DFT results

simple cubic Bi; PBEsol; density of states within about 0.2 eV of the Fermi level 0.533 states/eV per atom; mean Fermi velocity 17.21 10⁵ m/s
Al4CoRh2Ru in P4mm, no. 99, -2.25% equibiaxial strain in (001); r2SCAN; density of states within about 0.2 eV of the Fermi level 0.254 states/eV per atom; energy relative to the unstrained cell 17.16 meV/atom; mean in-plane stress, positive in tension -9.858 GPa
Fe3Si in Pm-3n, no. 223; LDA (remark: doubtful); density of states within about 0.2 eV of the Fermi level 0.911 states/eV per atom
NbVCN in P3m1, no. 156, biaxially strained by +3% in the (0001) plane, cell otherwise fixed; LDA; density of states within about 0.2 eV of the Fermi level 0.605 states/eV per atom; mean Fermi velocity 3.278 10⁵ m/s
LiHfTeSe in R3m, no. 160, P = 8 GPa; PBEsol; density of states within about 0.2 eV of the Fermi level 0.376 states/eV per atom; mean Fermi velocity 5.556 10⁵ m/s
Pd in Fm-3m, at 2.5 GPa; LDA (VWN); density of states within about 0.2 eV of the Fermi level 2.095 states/eV per atom; mean Fermi velocity 3.062 10⁵ m/s; Drude plasma energy (mean over directions) 7.593 eV; resistivity times mean free path, ρλ (mean over directions) 3.981 10⁻¹⁶ Ω m² [observed: Pd (Fm-3m) at ambient pressure: plasma energy = 6.5 eV (crystalline, Drude fit)]
Ge3Si2C in P3m1, no. 156, biaxially strained by +2% in the (11-20) plane, cell otherwise fixed; RPBE; density of states within about 0.2 eV of the Fermi level 0.073 states/eV per atom
NbRuBa2O6 in P4/mmm, no. 123; r2SCAN; density of states within about 0.2 eV of the Fermi level 0.196 states/eV per atom; spin polarisation near the Fermi level -72.96 %; largest spin moment on one atom 0.870 μB
ScNbPTe2 in R3m; LDA; density of states within about 0.2 eV of the Fermi level 0.696 states/eV per atom
Ga3Al in I4/mmm, at 4 GPa; r²SCAN+rVV10; density of states within about 0.2 eV of the Fermi level 0.386 states/eV per atom; mean Fermi velocity 15.06 10⁵ m/s
GaInSb2 in Cm, no. 8; revPBE; density of states within about 0.2 eV of the Fermi level 0.403 states/eV per atom; mean Fermi velocity 8.993 10⁵ m/s
WHfN2 in P-6m2, no. 187, +2% equibiaxial strain in (10-10); PBE; density of states within about 0.2 eV of the Fermi level 0.141 states/eV per atom
HfGeN2 in P4/nmm; LDA; density of states within about 0.2 eV of the Fermi level 0.185 states/eV per atom
Pd5MgP in P4/mmm, no. 123; LAK (remark: doubtful); density of states within about 0.2 eV of the Fermi level 0.271 states/eV per atom
TiSnS2Se2 in Pm; SCAN; density of states within about 0.2 eV of the Fermi level 0.193 states/eV per atom
L12 AlNi3, [001] axis strained by +2.4%, remaining dimensions unchanged; PBEsol; density of states within about 0.2 eV of the Fermi level 0.923 states/eV per atom; mean Fermi velocity 2.352 10⁵ m/s; spin polarisation near the Fermi level -40.54 %; largest spin moment on one atom 0.242 μB; energy relative to the unstrained cell 4.853 meV/atom; uniaxial stress, positive in tension 6.104 GPa [observed: unstrained AlNi3 (cubic Cu3Au type (L1_2), Pm-3m): ordered moment = 0.075 μB (for Ni, magnetisation)]
AlScTe2H2 in Pmm2, no. 25, P = 8 GPa; PBEsol; density of states within about 0.2 eV of the Fermi level 0.171 states/eV per atom
Co2GaAl in P4/mmm, +2% biaxial strain in the (110) plane, other dimensions held; PBE+SOC; density of states within about 0.2 eV of the Fermi level 0.575 states/eV per atom; mean Fermi velocity 2.422 10⁵ m/s
Ag in Fm-3m, no. 225, P = 5 GPa; vdW-DF; density of states within about 0.2 eV of the Fermi level 0.269 states/eV per atom; mean Fermi velocity 14.31 10⁵ m/s; Drude plasma energy (mean over directions) 9.129 eV; resistivity times mean free path, ρλ (mean over directions) 8.708 10⁻¹⁶ Ω m² [observed: Ag (Fm-3m) at ambient pressure: plasma energy = 8.9 eV (Drude fit to optical data)]
FePSe3 in R-3, no. 148, -2.4% equibiaxial strain in (0001); vdW-DF-cx (remark: doubtful); density of states within about 0.2 eV of the Fermi level 0.518 states/eV per atom
Fe3CoMn3 in Cm, -1% biaxial strain in the (100) plane; PBE (remark: doubtful); density of states within about 0.2 eV of the Fermi level 1.501 states/eV per atom
MoTiHf2Si4 in Pm, no. 6, +2% equibiaxial strain in (001); WC; density of states within about 0.2 eV of the Fermi level 0.602 states/eV per atom
NbOSe, 2D form; revPBE; density of states within about 0.2 eV of the Fermi level 1.216 states/eV per atom
Co2Nb in Fd-3m, no. 227; LAK; density of states within about 0.2 eV of the Fermi level 1.376 states/eV per atom
Al2WTi in Pmmm, no. 47, shear strain of +4.5% between the [001] and [010] directions; PBE; density of states within about 0.2 eV of the Fermi level 0.520 states/eV per atom; mean Fermi velocity 4.209 10⁵ m/s
cubic ZrN; LDA; density of states within about 0.2 eV of the Fermi level 0.318 states/eV per atom; mean Fermi velocity 10.58 10⁵ m/s
FeNi in P4mm, no. 99, initial space group P4mm; PBEsol; density of states within about 0.2 eV of the Fermi level 0.785 states/eV per atom; spin polarisation near the Fermi level -46.31 %; largest spin moment on one atom 2.674 μB [observed: Fe0.5Ni0.5 (alloy, Fm-3m): ordered moment = 2.6 μB (for Fe, neutron diffraction and magnetometry)]
Si5C4Sn in R3m, no. 160; GFN1-xTB (tight binding); density of states within about 0.2 eV of the Fermi level 0.313 states/eV per atom
TiHf3N2 in Amm2, no. 38; PBEsol; density of states within about 0.2 eV of the Fermi level 0.438 states/eV per atom
Li4CuAsF3 in P6/mmm, +2.25% uniaxial strain along [0001]; r2SCAN; density of states within about 0.2 eV of the Fermi level 0.462 states/eV per atom
NiRuGeSi in Pm, no. 6, biaxially strained by -3% in the (001) plane, cell otherwise fixed; LDA (remark: doubtful); density of states within about 0.2 eV of the Fermi level 0.296 states/eV per atom
Mo2WN3 in P-6m2, no. 187; PBEsol; density of states within about 0.2 eV of the Fermi level 0.535 states/eV per atom